First-principles data

According to r2SCAN, a lead-on-germanium substitution in GeHf2 in I4/mcm (1 out of 8) has an electronic DOS in a window of about ±0.4 eV centered on the Fermi energy of 0.384 states/eV per atom.

According to B3LYP, As4Ga3In5P4 in Cm has a calculated band gap Eg of 1.28 eV.

At the PBEsol level, a neutral Ti-on-Pt antisite (13-fold site) in TiPt2CuAl2 in P2/m (36-atom cell, from the pure elements) shows a formation energy of 0.72 eV.

According to HSE06, GaGe2Ni2 (100) in Pmmn (8.0 Å thick film) (remark: doubtful) has a work function φ of 4.65 eV.

At the LDA level, a freestanding sheet of zinc telluride in R-3m (1L) shows an electron band mass of 0.10 m_0.

At the r2SCAN level, the (100) surface of TiCoPtGa in I-4m2 (5.8 Å film) shows a work function φ of 4.32 eV.

According to PBEsol, ClEu2H3 in P-3m1 has a lattice constant a of 3.938 Å and a c of 6.554 Å.

According to SevenNet-l3i5+D3(BJ) (machine-learned potential), I substituting for Se (site 2 of 5) in Sn4S3Se5 in P3m1 (1 in 15) has a substitutional energy of -0.42 eV.

According to r²SCAN+rVV10, Mo substituting for W in VWGeSi3 in Amm2 (1 in 6) has an electronic DOS in a window of about ±0.4 eV centered on the Fermi energy of 0.315 states/eV per atom.

At the PET-OMAD-S (machine-learned potential) level, Hf4GaAsN2 in P-6m2 shows a bulk modulus K of 160 GPa.

At the HSE06 level, Cd2Hg2MgTe5 (11-20) in R3m (4.6 Å thick film) shows a mean nearest-neighbour (NN) spacing of 2.747 Å, a slab thickness between the outermost nuclei of 2.826 Å and a minimum atomic pair distance r_min of 2.720 Å.

According to r2SCAN, AgCd2GaSe4 (100) in I-42m (6.0 Å thick film) has a calculated band gap Eg of 1.57 eV. Experimentally, bulk AgCd2GaSe4 (Pmn21) has a band gap of 1.7 eV (293 K, optical absorption edge).

According to LDA+U, a freestanding sheet of vanadium oxydifluoride in Imm2 (1L) has a highest spin magnetic moment among all atomic sites of 1.062 μ_B.

At the r2SCAN level, BaO8Ru2 (110) in C2/m (4.7 Å thick film) shows a work function φ of 5.91 eV.

According to PBEsol, a vanadium-on-aluminum substitution in CsCl-type AlPd (1 out of 16) (remark: doubtful) has a substitutional energy of 1.78 eV.

At the HSE06 level, GeO4V in I4_1md shows a highest spin magnetic moment among all atomic sites of 1.019 μ_B and a median photon energy hν for optical transitions of 8.672 eV.

At the r2SCAN level, Nb substituting for Sn in CoSn2 in I4/mcm (25% Nb) shows an electronic DOS in a window of about ±0.4 eV centered on the Fermi energy of 0.615 states/eV per atom.

At the WC level, AlGaSeSTe in Cc shows a longitudinal acoustic velocity (polycrystalline average) of 3.435 km/s, a transverse acoustic velocity vT in polycrystalline form of 2.074 km/s and a θD^el of 228.8 K.

At the PBEsol level, Bi2NiO6 (001) in P4_2/mnm (14.7 Å thick film) shows a net spin moment of 0.07 μ_B/atom.

According to r²SCAN+D3(BJ), an indium-on-zinc substitution in chalcopyrite zinc tin arsenide (1 out of 8) (remark: doubtful) has a substitutional energy of 0.71 eV.

According to r²SCAN+D3(BJ), CdHgO6V2 in P1 (remark: doubtful: the cell and its end members may not have kept one structure) has a HgVO3–CdVO3 mixing energy (P-1 endmembers as reference) of -38.47 meV per atom.

According to DSH, MgZn3S2Se2 in P3m1 has a calculated largest energy gap near the Fermi level of 3.158 eV and a calculated HOMO-LUMO energy gap ΔEHL of 3.158 eV.

According to PBEsol, Ag2Cl6MnPb in R-3 has an atomic volume of 25.0 Å³/atom.

According to PBEsol, BiC3Ti4 (11-20) in R-3m (6.3 Å thick film) has an electronic DOS in a window of about ±0.2 eV centered on the Fermi energy of 0.674 states/eV per atom.